First-principles data

Crystal; Symmetry; System; Theory; Remark; Result; measured
Sr2MgOsO6; Fm-3m; +2.25% shear strain between [110] and [001]; PBEsol; -; magnetic moment 0.17 Bohr magnetons per atom; -
In₄HfGeSi₂O₁₄; No. 8; -; rSCAN; doubtful: it includes the strain energy of another functional's geometry; formation energy -2.44 eV/atom; -
AlB2-type vanadium diboride; No. 191; under uniaxial strain of -0.8% in the [11̄00] direction; PBEsol; -; volume per atom 7.7 Å^3/atom; unstrained VB2 (P6/mmm): volume = 7.93 Å³/atom (295 K, diffraction)
Bi₂Cr₂Al₂O₉; No. 55; -; PBE+U; -; magnetic moment 0.00 Bohr magnetons per atom; -
Sr6Cr5PtO18; P3m1; -; PBE+U; -; highest spin moment of any atom 2.830 μB; -
CrVCN; No. 160; -; SevenNet-0 (machine-learned potential); -; formation energy -0.49 eV/atom; -
GdLaRu₄Si₄; No. 65; -; r2SCAN; -; "near-Fermi-level density of states (DOS, window half-width ≈ 0.2 eV) 0.475 states/eV per atom; spin polarisation in the vicinity of the Fermi level -2.45 %; highest spin moment of any atom 6.825 μB"; -
In2GaNAs2; Imm2; -; PBE+D3(BJ); -; near-Fermi-level density of states (DOS, window half-width ≈ 0.2 eV) 0.105 states/eV per atom; -
Ba3In2O3Te3; Imm2; -; PBEsol0; -; calculated energy gap 0.79 eV; -
W₃MoTe₈; No. 6; -; PBE+D3(BJ); -; volume per atom 24.6 Å^3/atom; -
MgZnO₂; No. 8; at 3 GPa; mBJ; -; electron effective mass 0.40 m0; -
Pt₃PdGeSi₃; No. 6; under biaxial strain of +3% in the (010) plane, other dimensions fixed; r2SCAN; -; near-Fermi-level density of states (DOS, window half-width ≈ 0.2 eV) 0.265 states/eV per atom; -
Ge₉Si; No. 119; -; PBEsol; -; bulk modulus B 64 GPa; -
NbVS₃Te; No. 156; -; LDA; -; magnetic moment 0.04 Bohr magnetons per atom; -
MgCdSn2O6; R3; +0.5% biaxial strain in the (0001) plane; PBEsol+D3; -; electron effective mass 0.21 m0; -
Rb₂Se (dirubidium selenide); No. 225; constrained to the Rb₂S lattice; GW (G0W0@PBE); -; calculated energy gap 3.63 eV; -
Cd₃ZnSeTe₃; No. 160; -; PET-OMat-S (machine-learned potential); without LO-TO splitting; highest optical phonon frequency at Γ 180 cm-1; -
SrHfAs₆; No. 8; -; PET-MAD-S 1.6 (machine-learned potential); -; volume per atom 22.6 Å^3/atom; -
Cd₂WMoO₈; No. 3; under uniaxial strain of -1.2% in the [001] direction; PBE+rVV10L; doubtful: the k-points may have missed a band edge, or a crossing of bands; electron effective mass 1.54 m0; -
HAsTe₃; No. 148; -; r²SCAN+D4; -; near-Fermi-level density of states (DOS, window half-width ≈ 0.2 eV) 0.440 states/eV per atom; -
In₂Al₂N₃As; No. 8; under uniaxial strain of -2.4% in the [010] direction; PBEsol; -; "lattice parameter a 11.31 angstrom; b 3.436 angstrom; lattice parameter c 6.292 angstrom; crystallographic density D_x 5.488 g/cm3; avg. NN distance r_NN 2.025 angstrom; smallest first-neighbour distance of aluminum 1.871 angstrom"; -
Sc6ZnInC2; P4/mmm; on the lattice of Lu6ZnInC2; PBEsol; -; calculated energy gap 0.00 eV; -
Co2Pd; I4/mmm; -; PBE; -; magnetic moment 1.26 Bohr magnetons per atom; -
ZnSc₂O₄; No. 227; -; MACE-MPA-0 (machine-learned potential); -; volume per atom 12.2 Å^3/atom; -
Rb₂SrBaBr₆; No. 14; -; PBE; -; volume per atom 42.4 Å^3/atom; -
BaGe; Cmcm; +2% uniaxial strain along [001]; PBEsol; -; "lattice parameter a 4.987 angstrom; b 11.96 angstrom; lattice parameter c 4.333 angstrom; crystallographic density D_x 5.396 g/cm3; avg. NN distance r_NN 3.036 angstrom; smallest first-neighbour distance of germanium 2.650 angstrom"; BaGe (Cmcm): a = 5.057, b = 11.942, c = 4.299 Å (diffraction, on the paper's own axes)
TaNb3Se8; P2/m; on the lattice of TaNb3S8; PBE+D3(BJ); doubtful: the average over energy may be far from the value at the Fermi level itself, and can even change the other way; near-Fermi-level density of states (DOS, window half-width ≈ 0.4 eV) 0.503 states/eV per atom; -
Ge₃SiC₂; No. 156; at 3 GPa; AM05; -; near-Fermi-level density of states (DOS, window half-width ≈ 0.2 eV) 0.321 states/eV per atom; -
LuNiP; No. 216; -; PBE+U; -; calculated minimum vertical band gap 0.973 eV; -
GaInN₂; No. 156; at 0.5 GPa; PBE; -; "lattice parameter a 3.394 angstrom; lattice parameter c 5.556 angstrom; crystallographic density D_x 6.368 g/cm3; avg. NN distance r_NN 2.015 angstrom; average In-site bond length (4 nearest neighbors) 2.142 angstrom"; -
LaYGa2O6; P-3m1; on the lattice of LaYLu2O6; r2SCAN; -; calculated minimum vertical band gap 2.012 eV; -
SiC (carborundum); No. 187; -; r²SCAN+D3(BJ); -; volume per atom 8.9 Å^3/atom; SiC (R3m): volume = 10.33 Å³/atom (diffraction)